First-principles data

[PET-OMat-S (machine-learned potential)] tetragonal HfZr2Ag in No. 123: G_VRH = 41.02 GPa, Young's modulus (Voigt–Reuss–Hill average) = 108.3 GPa, C11 = 165.7 GPa, C12 = 47.15 GPa, C13 = 89.67 GPa, C33 = 118.5 GPa
[vdW-DF2] orthorhombic ordered Ga0.5Al0.5BAs2 in No. 38: orientationally averaged effective hole mass (harmonic average) = 0.106 m_e
[HSE06] tetragonal Pd5SiP in No. 123: calculated band gap = 0.00 eV
[r²SCAN] tetragonal TaRu2Si in No. 123: calculated band gap = 0.00 eV
[rVV10] trigonal Hf2NbS3Te3 in No. 156: lattice parameter along the a axis = 3.725 Å, unit cell dimension c = 19.20 Å, density = 6.683 g/cc, mean nearest-neighbour distance = 2.704 Å
[LDA] S in C2221: lowest Γ-point phonon frequency excluding acoustic modes (imaginary reported as negative) = 89.45 cm^-1
[r²SCAN] PdPbF6 in R-3, +1% biaxial strain in the (0001) plane: unit cell dimension c = 15.06 Å, density = 5.681 g/cc, mean nearest-neighbour distance = 1.986 Å, distance from lead to the closest atom in its first coordination shell = 2.460 Å, longest Pb bond length in the first coordination shell = 2.460 Å, lattice strain Δd/d0 of the (0001) planes = -0.738 %
[PBEsol] trigonal BaBeAsH in No. 156: bulk modulus B = 59 GPa
[MACE-MPA-0 (machine-learned potential)] WPt5 in P4/mmm: atomic volume = 15.7 Å3/atom
[r²SCAN] tetragonal ordered Cd0.5Zn0.5GeAs2 in No. 82: lowest Γ-point phonon frequency excluding acoustic modes (imaginary reported as negative) = 58.42 cm^-1
[PET-MAD-S 1.6+D3(BJ) (machine-learned potential)] tetragonal zirconium(IV) oxide, +2% strain along the [001] axis, no transverse cell relaxation: ΔE vs. the undeformed cell = 4.044 meV/atom, axial stress under uniaxial loading (tensile positive) = 5.580 GPa
[rigid-ion Morse (force field)] monoclinic ordered Mg0.5Zn0.5O in No. 12, -3% strain along the [010] axis, no transverse cell relaxation: ΔE vs. the undeformed cell = 9.115 meV/atom, axial stress under uniaxial loading (tensile positive) = -10.90 GPa
[PBEsol] monoclinic ordered K2Se0.5S2.5 in No. 8: shear sound speed (polycrystalline) = 2.170 km/s, Debye characteristic temperature from elastic data = 240.9 K
[r²SCAN] tetragonal Cd2AgGaTe4 in No. 121 (remark: without LO-TO splitting): highest Γ-point phonon frequency = 193 cm^-1
[r2SCAN-L] rhombohedral PbIn4P4Se in No. 160: atomic volume = 28.1 Å3/atom
[HISS] tetragonal elemental rhodium in No. 139: atomic volume = 13.7 Å3/atom [measured: Rh (Fm-3m): volume 13.75 Å³/atom (diffraction)]
[LDA] cubic YbCo2 in No. 227, biaxially strained by +1% in the (001) plane (remark: 4f moments left out): near-Fermi-level density of states (DOS, window half-width ≈ 0.2 eV) = 1.432 states/eV per atom, degree of spin polarisation around EF = -60.48 %, maximum local spin moment = 0.701 μB
[PBEsol] rhombohedral Ba2LaNbO6 in No. 148, biaxially strained by +0.8% in the (0001) plane: lowest Γ-point phonon frequency excluding acoustic modes (imaginary reported as negative) = 52.33 cm^-1, ⟨ε∞⟩ = 4.939, n∞ (orientational average) = 2.222, birefringence Δn (ne − no) = -0.029
[LDA] rhombohedral silver antimony ditelluride in No. 166: near-Fermi-level density of states (DOS, window half-width ≈ 0.2 eV) = 0.261 states/eV per atom, average electron speed at the Fermi level = 7.513 10⁵ m/s
[LDA] ZrTe in P-6m2, +2.4% biaxial strain in the (10-10) plane: lowest Γ-point phonon frequency excluding acoustic modes (imaginary reported as negative) = 192.8 cm^-1
[PET-OMAD-S (machine-learned potential)] rhombohedral In4Ga3N2As5 in No. 160 (remark: doubtful: the cell is unstable against strain in DFT): C11 = 40.69 GPa, C12 = 94.89 GPa, C13 = 44.51 GPa, C33 = 143.6 GPa, C44 = 24.30 GPa
[r2SCAN+rVV10] SnSTe in P21/c: heat of formation = -0.29 eV per atom
[r²SCAN] orthorhombic ZrTaSi in No. 74: near-Fermi-level density of states (DOS, window half-width ≈ 0.2 eV) = 0.654 states/eV per atom, isotropically averaged Drude plasma energy = 4.091 eV, ⟨ρλ⟩ (orientational average) = 13.43 10⁻¹⁶ Ω m²
[r²SCAN] tetragonal MnGaGe in No. 129, -1.6% [100] uniaxial strain (remark: without LO-TO splitting): highest Γ-point phonon frequency = 262 cm^-1
[PET-MAD-S 1.6 (machine-learned potential)] tetragonal SrZnCl4 in No. 88: heat of formation = -2.14 eV per atom
[r²SCAN] FeB-type titanium monosilicide, biaxially strained by +0.5% in the (001) plane: lattice parameter along the a axis = 6.536 Å, lattice parameter b = 3.653 Å, unit cell dimension c = 4.975 Å, density = 4.247 g/cc, mean nearest-neighbour distance = 2.479 Å, distance from silicon to the closest atom in its first coordination shell = 2.397 Å [measured: TiSi (Pnma): a = 6.55, b = 3.64, c = 4.99 Å (published cell of synthetic TiSi, on the paper's own axes); unstrained TiSi (Pnma): density 4.21 g/cm³ (X-ray)]
[PBEsol] rhombohedral FrKF2 in No. 166, biaxially strained by -1.2% in the (0001) plane: calculated minimum vertical band gap = 5.225 eV
[PBEsol] rhombohedral La4Sc in No. 166, external pressure of 0.5 GPa: atomic volume = 31.1 Å3/atom
[PET-MAD-S 1.6 (machine-learned potential)] In2Sn in C2/m (remark: without LO-TO splitting): highest Γ-point phonon frequency = 115 cm^-1
[PET-OMat-S (machine-learned potential)] cubic In4Bi3Sb in No. 215 (remark: metallic, and in good metals electrons carry most of the heat; the lattice part leaves out scattering by electrons, so may be too high): direction-averaged lattice contribution to the thermal conductivity at 300 K = 2.894 W m⁻¹ K⁻¹, isotropic average of the lattice thermal conductivity tensor at 300 K in the absence of isotopic disorder = 2.895 W m⁻¹ K⁻¹
[mBEEF] rhombohedral Os3RuSe8 in No. 148: calculated band gap = 0.22 eV
[rVV10] monoclinic HfSn2Se4Te2 in No. 12: average bond length from Hf to its 6 closest atoms = 2.728 Å, average bond length from Sn to its 6 closest atoms = 3.076 Å